Computed values

Q: What does PBE+D3(BJ) give for a neutral O vacancy in SiO2 (P3121) (27-atom cell, Si-rich) (remark: doubtful: it includes the strain energy of another functional's geometry)?
A: The formation energy is 1.17 eV.

Task: estimate the DFT (PBEsol) result for the (112̄0) surface of trigonal Cd₂AsBr (P3m1) (6.2 Å thick film).
Answer: surface energy 0.40 J/m2

Task: estimate the PBE+D3(BJ) result for the point defect Te_Cl in hexagonal TaAsCl (P6̄m2) (on 1 of 8 sublattice sites).
Answer: substitution energy 0.84 eV

Task: estimate the PET-MAD-S 1.6+D3(BJ) (machine-learned potential) result for orthorhombic Sb₂Te₃ (Pnma).
Answer: volume 33.5 Å³/atom
Experiment gives Sb2Te3 (R-3m) a volume of 31.97 Å³/atom (302 K, diffraction).

Task: estimate the DFT (PBE) result for tetragonal KFe₂As₂ (I4/mmm).
Answer: volume 19.9 Å³/atom

Q: What does DFT (PBEsol) give for zeta-Nb₄C₃?
A: The formation energy is -0.62 eV/atom.

Q: What does r2SCAN meta-GGA give for the point defect Bi_Zn in rhombohedral MgZnO₂ (R3̄m) (on 1 of 8 sublattice sites)?
A: The lattice constant a is 3.048 Å, the lattice constant c is 30.23 Å, the mean distance from the doped site to its 6 nearest neighbours is 2.334 Å and the change in volume per atom is 6.631 %.

Task: estimate the DFT (PBEsol) result for the neutral point defect V_Si in B20 NiSi (32-atom host supercell).
Answer: mean outward shift of the defect site's first shell of neighbours 0.069 Å and largest shift of a host atom 0.109 Å